Calculated properties

- BaAl2TiO6 [R32], at 4 GPa: GLLB-SC computed band gap Eg 3.05 eV
- hexagonal nickel arsenide [#194], on the lattice of MnAs: SCAN computed band gap Eg 0.00 eV; vs experiment: unstrained NiAs (niccolite, P63/mmc): band gap 0 eV (metallic, no gap)
- orthorhombic WHfSi2O8 [#44], +2% biaxial strain in the (001) plane, other dimensions held: GLLB-SC computed band gap Eg 1.26 eV
- monoclinic Mg4HfSiO8 [#12], +2% uniaxial strain along [010], other dimensions held: SCAN computed band gap Eg 4.00 eV
- Bi2VSbO8 [I-4], on the lattice of Bi2VAsO8: DFT-PBE computed band gap Eg 2.28 eV
- cubic AuZn2 [#225], on the lattice of AuAl2: DFT-PBE computed band gap Eg 0.00 eV
- rock-salt rubidium hydride [#225], -0.75% biaxial strain in the (001) plane: GW (G₀W₀@PBE) computed band gap Eg 5.11 eV; vs experiment: unstrained RbH (Fm-3m): optical gap 4.91 eV (at an unstated temperature, by optical transmission)
- orthorhombic ordered Sn0.25Si0.75 [#31], +1.8% shear strain between [010] and [100]: DFT-r2SCAN computed band gap Eg 0.38 eV
- trigonal PbZnSSe [#156]: DFT (LDA) computed band gap Eg 0.21 eV
- Ge2ZrTiO6 [I4mm]: DFT-HSE06 computed band gap Eg 2.73 eV
- ilmenite-type LN [#148], +2.4% biaxial strain in the (10-10) plane: DFT-PBEsol computed band gap Eg 3.83 eV; vs experiment: unstrained LiNbO3 (trigonal, R3c): band gap 4.2 eV (single crystal)
- MgIr2O4 [Fd-3m], +1% biaxial strain in the (001) plane: HSE06@PBE computed band gap Eg 2.65 eV